Computed values

Rh4Ni3 (Cm), under an applied pressure of 2.5 GPa by DFT (PBEsol) → net spin moment 0.30 μB per atom
FePd3 (P4/mmm) by DFT (PBEsol) → net spin moment 0.00 μB per atom [experiment: FePd3 (Pm-3m): saturation moment per atom = 1.1 μB (magnetic induction)]
La2MnAlO6 (R-3) by r2SCAN+rVV10 → net spin moment 0.40 μB per atom
LaRuMnSi2 (F222) by DFT (PBEsol) → net spin moment 0.37 μB per atom
Ni8Ga (I4/mmm) by r2SCAN+SOC → net spin moment 0.46 μB per atom
HfTiF6 (Fm-3m) by DFT (PBEsol) → net spin moment 0.25 μB per atom
Hf3TiFe8 (R3m) by DFT (PBEsol) (remark: doubtful) → net spin moment 0.98 μB per atom
Rb2MnFeC6N6 (Fm-3m), under uniaxial strain of -0.5% in the [111] direction by DFT (r2SCAN) → net spin moment 0.06 μB per atom
paramelaconite (Cu4O3) by DFT (r2SCAN) → net spin moment 0.28 μB per atom
Cs4RhO4 (C2/m) by DFT (LDA) → net spin moment 0.32 μB per atom
CrRh2Ni9 (P4/mmm) by HISS → net spin moment 1.08 μB per atom
Fe5Co2Ni (I4/mmm) by BEEF-vdW → net spin moment 2.18 μB per atom
RhNi7 (Fm-3m) by PBEsol+SOC → net spin moment 0.66 μB per atom
CrCo5Cu2 (I4/mmm) by DFT (PBEsol) (remark: doubtful) → net spin moment 0.50 μB per atom
VCrPt6 (P4/mmm) by DFT (PBEsol) → net spin moment 0.49 μB per atom
K2BaMnV2O8 (P-3m1), +1% (11-20) biaxial strain by HSE12 → net spin moment 0.36 μB per atom